DFT results

| compound | symmetry | system | theory | remark | ω_max(Γ) [cm^-1] | experiment |
|---|---|---|---|---|---|---|
| hexagonal indium antimonide (InSb) | P6₃mc, hexagonal | with the lattice vectors of GaSb | BLYP | without LO-TO splitting | 199 | unstrained InSb (zinc blende, F-43m): highest zone-centre phonon = 180 cm⁻¹ (Raman spectroscopy) |
| chalcopyrite copper gallium diselenide | - | (001) in-plane biaxial strain of +0.8% | DFT (LDA) | without LO-TO splitting | 249 | unstrained CuGaSe2 (chalcopyrite, I-42d): highest zone-centre phonon = 273 cm⁻¹ (single crystal, E mode, Raman) |
| rhombohedral ordered In₀.₅Al₀.₅Sb | R3m, rhombohedral | with the lattice vectors of GaAlSb₂ | DFT (PBEsol) | without LO-TO splitting | 340 | - |
| tetragonal BaSnHf₂O₆ (barium tin hafnium oxide) | I4̄2m, tetragonal | - | SevenNet-0 (machine-learned potential) | without LO-TO splitting | 778 | - |
| BaCdBiF | P4/nmm | -2% uniaxial strain along [001] | DFT (PBE) | without LO-TO splitting | 197 | - |
| vacancy-ordered double perovskite cesium tin(IV) iodide | - | (001) biaxial strain, ε_∥ = -3%, ε_⊥ = 0 | DFT (r2SCAN) | without LO-TO splitting | 165 | - |
| t-zirconia | - | (110) biaxial strain, ε_∥ = -3.6%, ε_⊥ = 0 | DFT (PBE) | without LO-TO splitting | 683 | unstrained ZrO2 (tetragonal, P42/nmc): highest zone-centre phonon = 648 cm⁻¹ (powder, Raman spectroscopy) |
| hexagonal ordered InTe₀.₅Se₀.₅ | P6₃mc, hexagonal | - | DFT (LDA) | without LO-TO splitting | 217 | - |
| HgZn2S2Se | P3m1 | - | PET-OMat-S (machine-learned potential) | without LO-TO splitting | 306 | - |
| trigonal Sn₄Ge₂SeTe₅ | P3m1, trigonal | - | SevenNet-0 (machine-learned potential) | without LO-TO splitting | 162 | - |
| tetragonal ordered NaCl₀.₈I₀.₂ | P4/mmm, tetragonal | - | PET-OMAD-S (machine-learned potential) | without LO-TO splitting | 241 | - |
| Ga4Te2SeS | P3m1 | +1.2% biaxial strain in the (0001) plane | PET-MAD-S 1.6+D3(BJ) (machine-learned potential) | without LO-TO splitting | 304 | - |
| rutile SnO2 | P42/mnm | +0.8% uniaxial strain along [001] | optB88-vdW | without LO-TO splitting | 701 | unstrained SnO2 (rutile, P42/mnm): highest zone-centre phonon = 779.2 cm⁻¹ (powder, Raman) |
| trigonal MoNbN₂ (molybdenum niobium nitride) | P321, trigonal | - | MACE-MPA-0 (machine-learned potential) | without LO-TO splitting | 538 | - |
| monoclinic HfZrTi₂Si₄ (hafnium zirconium titanium silicide) | Pm, monoclinic | - | SevenNet-0 (machine-learned potential) | without LO-TO splitting | 380 | - |
| C15 ZrMo2 | Fd-3m | +1.6% biaxial strain in the (001) plane, other dimensions held | DFT (r2SCAN) | without LO-TO splitting | 300 | - |
| tetragonal InGa₂Sb₂As | I4̄m2, tetragonal | - | PET-OMAD-S (machine-learned potential) | without LO-TO splitting | 226 | - |
| L12 Ag₃Au | - | - | PET-OMat-S (machine-learned potential) | without LO-TO splitting | 152 | - |
| monoclinic hafnium germanate (HfGeO₄) | Pc, monoclinic | - | MACE-MPA-0 (machine-learned potential) | without LO-TO splitting | 740 | - |
| Cu2CdSiSe4 | I-4 | - | PET-OMAD-S (machine-learned potential) | without LO-TO splitting | 373 | - |
| tetragonal ordered In₀.₅Ga₀.₅N | P4̄m2, tetragonal | - | GFN1-xTB (tight binding) | without LO-TO splitting | 437 | - |
| trigonal tin nitride (Sn₃N₄) | P31c, trigonal | - | DFT (PBEsol) | without LO-TO splitting | 753 | - |
| tetragonal bismuth vanadate (BiVO₄) | P4̄m2, tetragonal | - | PET-OMAD-S (machine-learned potential) | without LO-TO splitting | 553 | BiVO4 (C2/c): highest zone-centre phonon = 831 cm⁻¹ (295 K, Raman scattering) |
| hexagonal In₂CO | P6̄m2, hexagonal | - | DFT (LDA) | without LO-TO splitting | 481 | - |
| hexagonal KZnP (potassium zinc phosphide) | P6₃/mmc, hexagonal | (0001) biaxial strain, ε_∥ = +2%, ε_⊥ = 0 | PBE+D4 | without LO-TO splitting | 305 | - |
| TaNbP2 | Imm2 | -0.8% biaxial strain in the (001) plane | DFT (PBE) | without LO-TO splitting | 394 | - |
| trigonal Co-Au-In compound Co₂AuIn₂ | P3m1, trigonal | - | PET-OMat-S (machine-learned potential) | without LO-TO splitting | 234 | - |
| cubic ordered Sn₀.₇₅Si₀.₂₅C | P4̄3m, cubic | (001) in-plane biaxial strain of -2.4% | DFT (PBE) | without LO-TO splitting | 700 | - |
| orthorhombic ordered Si₀.₅Sn₀.₅ | Imm2, orthorhombic | - | DFT (r2SCAN) | without LO-TO splitting | 433 | - |
| scheelite-type potassium pertechnetate | I4₁/a, tetragonal | at 3 GPa | DFT (r2SCAN) | without LO-TO splitting | 961 | - |
| tetragonal bismuth oxybromide (BiOBr) | P4/nmm, tetragonal | with the lattice vectors of BiOCl | PBE+D3(BJ) | without LO-TO splitting | 454 | - |
| Co3PdSi4 | R3 | - | SevenNet-l3i5 (machine-learned potential) | without LO-TO splitting | 383 | - |